{"formula": "anatase TiO2", "sg": "I41/amd", "case": "at 2.5 GPa", "experiment": "TiO2 (anatase, I41/amd) at ambient pressure: a = 3.784, c = 9.515 Å, density 3.84 g/cm³ (theoretical density)", "xc": "PBEsol", "lattice constant a [Å]": 3.766, "lattice constant c [Å]": 9.469, "density [g/cm³]": 3.950, "mean distance to the nearest neighbour [Å]": 1.923, "shortest distance from O to its first shell of neighbours [Å]": 1.923, "longest distance from O to its first shell of neighbours [Å]": 1.977}
{"formula": "CaCu5-type YCu5", "sg": "P6/mmm", "experiment": "volume 14.76 Å³/atom (diffraction)", "xc": "PET-OMAD-S (machine-learned potential)", "volume [Å³/atom]": 14.3}